First-principles data

We ran r2SCAN meta-GGA on the (100) surface of Sc4CoRu3 in I4/mmm (remark: on (100), O next to Ru and Sc, H to Co, Ru and Sc) and found that its energy of H2O's fragments side by side in r2SCAN is -3.18 eV. When the He interstitial (He_i) in Ga3CuSc4 in R-3m is calculated with r2SCAN meta-GGA, the change of the cell's net moment with one He atom added is 0.00 μB. When the (101) facet of MoCu2Br6 in C2/m is calculated with r2SCAN+rVV10, the surface energy is 0.25 J/m2. We ran RPA, on RPBE's structures on the (0001) surface of Ba2Ni2Si in R-3m (sites: 1) and found that its adsorption energy of H in the RPA is -0.68 eV. When TiWB2 in Amm2 is calculated with r2SCAN meta-GGA, the net moment is 0.00 μB/atom. We ran r2SCAN+U on V12MgSr3O32 in C2/m and found that its density is 3.61 g/cm³ and its energy above competing phases is 28 meV/atom. When Y2TlPb3 in Cmmm is calculated with r2SCAN meta-GGA, the theoretical band gap is 0.00 eV. We ran r2SCAN meta-GGA on HfNdSbO6 in P312 and found that its electronic permittivity by r2SCAN is 3.82. We ran r2SCAN meta-GGA on Ta2B in I4/mcm and found that its volume is 13.6 Å³/atom. As measured, Ta2B (I4/mcm) has a volume of 13.56 Å³/atom (diffraction). We ran r2SCAN meta-GGA on IrMg2CuO6 in P2_1/c and found that its shear modulus is 62 GPa and its Young's modulus is 161 GPa. When Mg3Co3(AsO4)4 in P-1 is calculated with r2SCAN+U, the largest atomic moment is 2.61 μB, the magnetisation is 0.00 T and the lead of parallel spins over the best other order is -3 meV per magnetic atom. When Be3ZnSe4 in I-42m is calculated with r2SCAN meta-GGA, the net moment is 0.00 μB/atom.